Calculated properties

Q: What does r²SCAN give for Th3CeN4 (Cmmm)?
A: The atomic volume is 17.1 Å^3/atom.

Q: What does r2SCAN+rVV10 give for CeAgNa2Br8 (P-1)?
A: The atomic volume is 30.8 Å^3/atom.

Q: What does r2SCAN+rVV10 give for C14H20Cl2N2Na2O7S2 (C2)?
A: The atomic volume is 10.0 Å^3/atom.

Task: estimate the r²SCAN result for OsPbO4 (Cmcm).
Answer: atomic volume 13.5 Å^3/atom

Q: What does r²SCAN give for SiPN3 (Cc)?
A: The atomic volume is 11.2 Å^3/atom.

Q: What does r²SCAN give for Ag4MgLa3 (P4/mmm)?
A: The atomic volume is 25.6 Å^3/atom.

Q: What does r2SCAN+rVV10 give for In2Tl3CsCl6 (C2/m)?
A: The atomic volume is 29.1 Å^3/atom.

Task: estimate the r²SCAN result for In2AuLa5 (Pbam).
Answer: atomic volume 32.1 Å^3/atom

Task: estimate the r²SCAN result for ZnK3F5 (I4/mcm).
Answer: atomic volume 16.6 Å^3/atom

Q: What does r2SCAN+rVV10 give for C16H13BrO2 (P2_1)?
A: The atomic volume is 9.7 Å^3/atom.

Task: estimate the r²SCAN result for Ca4PuS5 (I4/mmm).
Answer: atomic volume 23.1 Å^3/atom

Task: estimate the r²SCAN result for Y4N3S (R-3m).
Answer: atomic volume 16.2 Å^3/atom

Task: estimate the r²SCAN result for Bi2Hf4AsP (P-3m1).
Answer: atomic volume 21.8 Å^3/atom

Q: What does r²SCAN give for PtP2O7 (P-1)?
A: The atomic volume is 12.3 Å^3/atom.
Experiment gives PtP2O7 (P21/c) a volume of 12.11 Å³/atom (diffraction).

Task: estimate the r²SCAN result for In5Zn2Y4 (P2/m).
Answer: atomic volume 24.5 Å^3/atom

Q: What does r2SCAN+rVV10 give for RhAc2 (R-3m)?
A: The atomic volume is 36.1 Å^3/atom.

Q: What does r²SCAN give for Rh4LaB4 (P4_2/n)?
A: The atomic volume is 12.8 Å^3/atom.

Q: What does r2SCAN+rVV10 give for ZrCu2Se3 (P2_1/m)?
A: The atomic volume is 21.7 Å^3/atom.

Task: estimate the r2SCAN+rVV10 result for YI2Cl (C2/m).
Answer: atomic volume 39.9 Å^3/atom

Task: estimate the r²SCAN result for Hf2CuAl3 (R-3m).
Answer: atomic volume 16.4 Å^3/atom

Q: What does r2SCAN+rVV10 give for Bi2LaSb2 (Cmcm)?
A: The atomic volume is 31.5 Å^3/atom.

Task: estimate the r²SCAN result for SnPt6Pd (P4/mmm).
Answer: atomic volume 15.7 Å^3/atom

Q: What does r²SCAN give for TiRbCsO3 (C2/c)?
A: The atomic volume is 19.3 Å^3/atom.

Q: What does r²SCAN give for AuCuNi (C2/m)?
A: The atomic volume is 13.2 Å^3/atom.